Computed values

Task: estimate the DFT-PBE result for the (10-10) face of wurtzite CdO in P6₃mc (9.3 Å slab).
Answer: electron affinity 5.07 eV

Task: estimate the HSE06@PBE result for the (001) face of anosovite-type Ta₃N₅ (15.4 Å slab).
Answer: electron affinity 2.97 eV

Q: What does DFT-PBE give for the (0001) face of ilmenite TiNiO₃ in R-3 (13.8 Å slab)?
A: The electron affinity is 6.79 eV.

Task: estimate the rev-vdW-DF2 result for a 2D form of beta-GaTe (1 ML).
Answer: electron affinity 4.05 eV

Q: What does revPBE+D3(BJ) give for the (010) face of orthorhombic Zn₂BeS₂Se in Imm2 (5.6 Å slab)?
A: The electron affinity is 3.18 eV.

In experiments on SiO2 (amorphous), the electron affinity is 0.9 eV (300 K, approximate).
Task: estimate the DFT-PBE result for the (100) face of stishovite (SiO₂) in P4₂/mnm (4.2 Å slab).
Answer: electron affinity 4.28 eV

Q: What does PBE+D2 give for a (110) film of InSb (about 9 Å thick, with As for the outermost Sb)?
A: The electron affinity is 4.15 eV.

As measured, HgTe (F-43m) has an electron affinity of 5.5 eV.
Q: What does DFT-r2SCAN give for the (10-10) face of wurtzite HgTe in P6₃mc (12.0 Å slab)?
A: The electron affinity is 4.47 eV.

Q: What does PBE0 give for the (100) surface of FeAs2 in Pnnm (7.9 Å film)?
A: The electron affinity is 4.63 eV.

Experiment gives InSe (layered, R3m) an electron affinity of 4.45 eV (few layers).
Q: What does PBE+D3(BJ) give for a 2D form of rhombohedral InSe in R3m (layer count 2)?
A: The electron affinity is 4.55 eV.

Task: estimate the DFT-PBEsol result for the (010) face of monoclinic CoFeLi₂O₄ in C2/m (5.6 Å slab).
Answer: electron affinity 4.55 eV

Q: What does revTPSS give for the (100) face of tetragonal InSc₂YN₄ in I-4m2 (11.6 Å slab)?
A: The electron affinity is 2.54 eV.